Computed values

- LaAuCu4 (space group F-43m): MACE-MPA-0 (machine-learned potential) polycrystalline longitudinal elastic wave velocity vl 3.620 km/s, transverse sound velocity vt of the polycrystalline aggregate 1.728 km/s, Debye temperature derived from elastic moduli 228.4 K
- Sr3SnSe (space group Pm-3m): optB88-vdW polycrystalline longitudinal elastic wave velocity vl 3.907 km/s, transverse sound velocity vt of the polycrystalline aggregate 2.240 km/s, Debye temperature derived from elastic moduli 219.1 K
- Pd₆BBi₂ (space group #225): PET-OMat-S (machine-learned potential) polycrystalline longitudinal elastic wave velocity vl 3.457 km/s, transverse sound velocity vt of the polycrystalline aggregate 1.189 km/s, Debye temperature derived from elastic moduli 156.6 K
- Sn₂CdS₃ (space group #65), Cmmm ordering: PBEsol polycrystalline longitudinal elastic wave velocity vl 4.382 km/s, transverse sound velocity vt of the polycrystalline aggregate 2.331 km/s, Debye temperature derived from elastic moduli 275.6 K
- VMnFeGa (space group #216): PET-OMat-S (machine-learned potential) polycrystalline longitudinal elastic wave velocity vl 6.318 km/s, transverse sound velocity vt of the polycrystalline aggregate 3.444 km/s, Debye temperature derived from elastic moduli 499.5 K
- Ca₈Co (space group #225): PBEsol polycrystalline longitudinal elastic wave velocity vl 4.049 km/s, transverse sound velocity vt of the polycrystalline aggregate 2.223 km/s, Debye temperature derived from elastic moduli 222.8 K
- FePdNi (space group #12): r2SCAN polycrystalline longitudinal elastic wave velocity vl 5.248 km/s, transverse sound velocity vt of the polycrystalline aggregate 2.483 km/s, Debye temperature derived from elastic moduli 357.0 K
- TiAgCo₂ (space group #123): PBEsol polycrystalline longitudinal elastic wave velocity vl 6.034 km/s, transverse sound velocity vt of the polycrystalline aggregate 3.333 km/s, Debye temperature derived from elastic moduli 474.8 K
- Ti₆Al₂O (space group #225), at the lattice parameters of Ti₆In₂O: r2SCAN polycrystalline longitudinal elastic wave velocity vl 6.692 km/s, transverse sound velocity vt of the polycrystalline aggregate 3.733 km/s, Debye temperature derived from elastic moduli 489.9 K
- La6LuSe8 (space group Fm-3m): PET-OMat-S (machine-learned potential) polycrystalline longitudinal elastic wave velocity vl 3.975 km/s, transverse sound velocity vt of the polycrystalline aggregate 2.175 km/s, Debye temperature derived from elastic moduli 233.1 K
- HfAu₄Zn (space group #216), at the lattice parameters of HfCu₄Zn: PET-OMat-S (machine-learned potential) polycrystalline longitudinal elastic wave velocity vl 5.956 km/s, transverse sound velocity vt of the polycrystalline aggregate 2.453 km/s, Debye temperature derived from elastic moduli 345.2 K
- CaLaAuGa (space group #216): PET-OMAD-S (machine-learned potential) polycrystalline longitudinal elastic wave velocity vl 3.402 km/s, transverse sound velocity vt of the polycrystalline aggregate 1.675 km/s, Debye temperature derived from elastic moduli 192.7 K
- KCaTa₂O₆ (space group #225), at the lattice parameters of KBaTa₂O₆: MACE-MPA-0 (machine-learned potential) polycrystalline longitudinal elastic wave velocity vl 6.131 km/s, transverse sound velocity vt of the polycrystalline aggregate 3.447 km/s, Debye temperature derived from elastic moduli 478.2 K
- Ir7Sn (space group Fm-3m), on the lattice of Pt7Sn: PET-OMat-S (machine-learned potential) polycrystalline longitudinal elastic wave velocity vl 4.462 km/s, transverse sound velocity vt of the polycrystalline aggregate 2.551 km/s, Debye temperature derived from elastic moduli 334.0 K
- Rb4Te3Se (space group Pm): PBEsol polycrystalline longitudinal elastic wave velocity vl 2.442 km/s, transverse sound velocity vt of the polycrystalline aggregate 1.419 km/s, Debye temperature derived from elastic moduli 141.2 K
- CoNi₂Zn (space group #123): PBEsol polycrystalline longitudinal elastic wave velocity vl 5.886 km/s, transverse sound velocity vt of the polycrystalline aggregate 3.158 km/s, Debye temperature derived from elastic moduli 473.0 K
- TiIr₇ (space group #225): PET-OMat-S (machine-learned potential) polycrystalline longitudinal elastic wave velocity vl 5.364 km/s, transverse sound velocity vt of the polycrystalline aggregate 3.136 km/s, Debye temperature derived from elastic moduli 424.2 K
- Ba₂ZnSeO₆ (space group #225): MACE-MPA-0 (machine-learned potential) polycrystalline longitudinal elastic wave velocity vl 5.030 km/s, transverse sound velocity vt of the polycrystalline aggregate 2.554 km/s, Debye temperature derived from elastic moduli 359.3 K
- PuGa₃ (space group #221): PBEsol polycrystalline longitudinal elastic wave velocity vl 4.061 km/s, transverse sound velocity vt of the polycrystalline aggregate 2.439 km/s, Debye temperature derived from elastic moduli 304.0 K
- TaIr₇ (space group #225): PET-MAD-S 1.6 (machine-learned potential) polycrystalline longitudinal elastic wave velocity vl 5.055 km/s, transverse sound velocity vt of the polycrystalline aggregate 3.069 km/s, Debye temperature derived from elastic moduli 412.7 K
- ordered MnSe₀.₇₅S₀.₂₅ (space group #215), at the lattice parameters of Mg₄Se₃S: SevenNet-0 (machine-learned potential) polycrystalline longitudinal elastic wave velocity vl 4.345 km/s, transverse sound velocity vt of the polycrystalline aggregate 1.976 km/s, Debye temperature derived from elastic moduli 223.8 K
- Ba₄MnCuSi₆ (space group #42): PBEsol (remark: not the ground state) polycrystalline longitudinal elastic wave velocity vl 4.795 km/s, transverse sound velocity vt of the polycrystalline aggregate 2.873 km/s, Debye temperature derived from elastic moduli 325.0 K
- A15 V₃Si: PET-OMat-S (machine-learned potential) polycrystalline longitudinal elastic wave velocity vl 6.802 km/s, transverse sound velocity vt of the polycrystalline aggregate 3.494 km/s, Debye temperature derived from elastic moduli 495.6 K [lab value: longitudinal speed of sound 7.116 km/s (ultrasonic), transverse speed of sound 3.82 km/s (by ultrasound), Debye temperature 330 K]
- Ba₆SnO₈ (space group #225), at the lattice parameters of Sr₆SnO₈: SevenNet-0 (machine-learned potential) polycrystalline longitudinal elastic wave velocity vl 5.647 km/s, transverse sound velocity vt of the polycrystalline aggregate 2.435 km/s, Debye temperature derived from elastic moduli 313.8 K
- InMnGaBr₆ (space group #149): LDA polycrystalline longitudinal elastic wave velocity vl 2.792 km/s, transverse sound velocity vt of the polycrystalline aggregate 1.386 km/s, Debye temperature derived from elastic moduli 151.3 K
- FeCo4Ni8 (space group C2/m): PBEsol polycrystalline longitudinal elastic wave velocity vl 6.471 km/s, transverse sound velocity vt of the polycrystalline aggregate 3.558 km/s, Debye temperature derived from elastic moduli 540.1 K
- Zr₃Rh (space group #223), at the lattice parameters of Nb₃Rh: PET-OMat-S (machine-learned potential) polycrystalline longitudinal elastic wave velocity vl 5.521 km/s, transverse sound velocity vt of the polycrystalline aggregate 2.111 km/s, Debye temperature derived from elastic moduli 275.6 K [lab value: unstrained Zr3Rh (amorphous): Debye temperature 191 K (calorimetric, liquid quenched)]
- Zr₆CuSn (space group #200): PET-OMAD-S (machine-learned potential) polycrystalline longitudinal elastic wave velocity vl 4.533 km/s, transverse sound velocity vt of the polycrystalline aggregate 2.288 km/s, Debye temperature derived from elastic moduli 279.3 K
- MnPd3Ni4 (space group I4/mmm): r2SCAN polycrystalline longitudinal elastic wave velocity vl 5.410 km/s, transverse sound velocity vt of the polycrystalline aggregate 2.853 km/s, Debye temperature derived from elastic moduli 406.8 K
- CaCu (space group #221): PET-OMAD-S (machine-learned potential) polycrystalline longitudinal elastic wave velocity vl 4.164 km/s, transverse sound velocity vt of the polycrystalline aggregate 2.268 km/s, Debye temperature derived from elastic moduli 271.5 K
- WPd12 (space group Im-3): GFN1-xTB (tight binding) polycrystalline longitudinal elastic wave velocity vl 4.151 km/s, transverse sound velocity vt of the polycrystalline aggregate 1.900 km/s, Debye temperature derived from elastic moduli 251.4 K
- CsGaCl3 (space group Pm-3m): MACE-MPA-0 (machine-learned potential) polycrystalline longitudinal elastic wave velocity vl 3.687 km/s, transverse sound velocity vt of the polycrystalline aggregate 1.880 km/s, Debye temperature derived from elastic moduli 205.0 K